Task: estimate the r²SCAN result for W6Lu3LaO24 (space group P1).
Answer: energy of formation -2.84 eV/atom

Q: What does WC give for BiRhS (space group P213) (remark: doubtful: it includes the strain energy of another functional's geometry)?
A: The energy of formation is -0.47 eV/atom.

Q: What does r²SCAN give for Co2FeCr (space group C2/m) (remark: doubtful: it includes the strain energy of another functional's geometry)?
A: The energy of formation is 0.40 eV/atom.

Task: estimate the SevenNet-0 (machine-learned potential) result for Ir3V2Mg (space group P4/mmm).
Answer: energy of formation -0.53 eV/atom

Task: estimate the r2SCAN+D3(BJ) result for ScSbSe2S (space group Pm).
Answer: energy of formation -1.17 eV/atom

Q: What does r2SCAN+D3(BJ)-ATM+SOC give for a sheet of BiSb5Se6Te3 (space group Cm) (1 layer) (remark: doubtful: it includes the strain energy of another functional's geometry)?
A: The energy of formation is -0.14 eV/atom.

Task: estimate the PBEsol result for ZrHf7C4S2O2 (space group Pm).
Answer: energy of formation -1.61 eV/atom

Task: estimate the PBEsol result for Mo2TiZr2HfO12 (space group P1).
Answer: energy of formation -2.86 eV/atom

Q: What does HSE06+D3(BJ) give for a two-dimensional (2D) nanosheet of VZr2Se6 (space group R-3) (layer count 1) (remark: doubtful: it includes the strain energy of another functional's geometry)?
A: The energy of formation is -1.10 eV/atom.

Q: What does HSE06 give for a sheet of MnSn2O2Cl2 (space group C2/m) (1 layer) (remark: not the ground state; doubtful: it includes the strain energy of another functional's geometry)?
A: The energy of formation is -1.40 eV/atom.

Q: What does PBEsol give for RbNbCl6 (space group R-3m)?
A: The energy of formation is -1.54 eV/atom.

Task: estimate the HSE06 result for Zr2TeSe3 (space group Cm).
Answer: energy of formation -1.23 eV/atom

Q: What does r²SCAN give for MgCa2PAs (space group Cmc21)?
A: The energy of formation is -1.26 eV/atom.

Task: estimate the PET-OMat-S (machine-learned potential) result for Mn5WTa4 (space group P4/mmm).
Answer: energy of formation -0.22 eV/atom

Q: What does r2SCAN+rVV10 give for Co2ScYMg3 (space group C2/m)?
A: The energy of formation is -0.05 eV/atom.

Q: What does HSE06 give for PtNi (space group P2/m) (remark: doubtful: it includes the strain energy of another functional's geometry)?
A: The energy of formation is -0.32 eV/atom.
Measurements on PtNi (P4/mmm) find a formation enthalpy of -19 kJ/mol (298 K, calorimetry).

Q: What does r²SCAN give for GaNi5FeMn (space group Amm2) (remark: doubtful)?
A: The energy of formation is -0.17 eV/atom.

Task: estimate the PET-OMat-S (machine-learned potential) result for Zn4Ag4Au5 (space group I4/m).
Answer: energy of formation -0.15 eV/atom

Task: estimate the MACE-MPA-0 (machine-learned potential) result for Ag3NaS2 (space group Fd-3m).
Answer: energy of formation -0.36 eV/atom

Task: estimate the optB88-vdW result for NbZr3N4 (space group R-3m) (remark: doubtful: it includes the strain energy of another functional's geometry).
Answer: energy of formation -1.81 eV/atom

Task: estimate the r2SCAN+rVV10 result for Mo4W4SeSTe14 (space group P1).
Answer: energy of formation -0.26 eV/atom

Q: What does rVV10 give for a two-dimensional (2D) nanosheet of MoTaS2Te2 (space group Pm) (layer count 1)?
A: The energy of formation is -0.49 eV/atom.

Q: What does r²SCAN give for Lu4Te3S2O2 (space group C2)?
A: The energy of formation is -2.21 eV/atom.

Task: estimate the PBEsol result for Ba2Ag2AsSb (space group P-6m2).
Answer: energy of formation -0.79 eV/atom